Formula	Symmetry	Functional	Remark	Mean atomic volume [Å3/atom]	experiment
tantalum(V) oxide (Ta2O5)	No. 55	PBEsol	-	17.4	Ta2O5 (Pmmm): volume = 12.73 Å³/atom (diffraction)
Sc4AlInN6	No. 6	LDA	-	10.7	-
tetragonal BaNi2As2	-	SevenNet-0 (machine-learned potential)	-	20.4	-
Ta2Ga3	No. 83	PET-OMat-S (machine-learned potential)	-	16.5	-
tetragonal strontium titanium oxide	-	PBE	-	12.2	volume = 11.84 Å³/atom (diffraction)
Ba2ZrPbO6	No. 123	revPBE	-	16.0	-
SrAgSF	P4/nmm	r²SCAN	-	18.9	-
ordered ScAuSn0.75Ge0.25	No. 215	PBEsol	-	21.5	-
ordered Mg0.5Zn0.5O	No. 8	rigid-ion Morse (force field)	-	11.8	-
Fe2CoAu	No. 47	MACE-MPA-0 (machine-learned potential)	doubtful: it relaxed to a cell whose proportions differ from the given one's by over 8%	13.4	-
Cs4H4Se3SO16	No. 1	PBE	-	19.1	-
NbW3Se8	No. 25	r2SCAN+D3(BJ)	-	20.8	-
MnFe2Si	Fm-3m	PET-OMat-S (machine-learned potential)	-	10.9	volume = 10.92 Å³/atom (diffraction)
Si	Ia-3	Tersoff (force field)	-	18.3	volume = 18.26 Å³/atom (diffraction)
ordered Bi2Te1.5Se1.5	No. 166	PET-MAD-S 1.6+D3(BJ) (machine-learned potential)	-	31.7	-
Al3Ga3As2P4	No. 8	GFN1-xTB (tight binding)	-	22.1	-